Simulation summary

GAM run on hexagonal Al2CaPt3 (space group P6/mmm) finished: formation energy = -0.65 eV per atom
PET-OMat-S (machine-learned potential) run on orthorhombic Cr5Cu (space group Cmmm) finished: formation energy = 0.20 eV per atom
PBEsol+D3(BJ) run on LiNa2BiBr6 (space group R3) (remark: doubtful: it includes the strain energy of another functional's geometry) finished: formation energy = -1.45 eV per atom
r²SCAN-L run on orthorhombic BeCd3SeTe3 (space group Pmm2) finished: formation energy = -0.53 eV per atom
RPA@r²SCAN run on orthorhombic BeMg2O3 (space group Imm2) finished: formation energy = -2.87 eV per atom
DFT-HSE06 run on monoclinic Cd6SeTe5 (space group Cm) finished: formation energy = -0.62 eV per atom
DFT-HSE06 run on orthorhombic BNbW (space group Cmcm) finished: formation energy = -0.61 eV per atom
MACE-MPA-0 (machine-learned potential) run on PtSn (space group Pnma) finished: formation energy = -0.53 eV per atom; vs lab value: PtSn (P63/mmc): formation enthalpy -117 kJ/mol, or -0.607 eV per atom (give or take 0.022, at 298 K, by direct calorimetry)
DFT-HSE06 run on rhombohedral AlCuY4Zn2 (space group R-3m) (remark: doubtful: it includes the strain energy of another functional's geometry) finished: formation energy = -0.38 eV per atom
MACE-MPA-0 (machine-learned potential) run on orthorhombic CdMg2O3 (space group Immm) finished: formation energy = -2.20 eV per atom
PET-OMAD-S (machine-learned potential) run on tetragonal Te4Ti (space group P4/mcc) finished: formation energy = -0.47 eV per atom
DFT-HSE06 run on orthorhombic AgAl3Ti2 (space group Cmmm) finished: formation energy = -0.36 eV per atom
DFT-PBEsol run on trigonal GaY2Zn6 (space group P-3m1) finished: formation energy = -0.35 eV per atom
BEEF-vdW run on tetragonal GeHgIn2Sr (space group I4mm) finished: formation energy = -0.21 eV per atom
SCAN+rVV10 run on CoCuGa2 (space group I-4m2) finished: formation energy = -0.12 eV per atom
DFT-PBEsol run on VTiSi (space group I4/mmm) finished: formation energy = -0.45 eV per atom
r²SCAN+rVV10 run on tetragonal NbPt2V (space group P4/mmm) finished: formation energy = -0.65 eV per atom
DFT (LDA) run on hexagonal C2PSiZr4 (space group P-6m2) finished: formation energy = -1.04 eV per atom
DFT-r2SCAN run on Na2HgTe (space group Fm-3m) finished: formation energy = -0.79 eV per atom
DFT-r2SCAN run on tetragonal AuGaSe2 (space group P42/m) finished: formation energy = -0.44 eV per atom
DFT (LDA) run on cubic IrLiO6Rb2 (space group Fm-3m) finished: formation energy = -1.34 eV per atom
DFT-r2SCAN run on monoclinic MoSe6W (space group C2/m) finished: formation energy = -0.26 eV per atom
SevenNet-l3i5 (machine-learned potential) run on monoclinic Ca2O3Zn (space group P21/m) finished: formation energy = -2.37 eV per atom
DFT (LDA) run on orthorhombic AlSc3Si2 (space group Immm) finished: formation energy = -0.76 eV per atom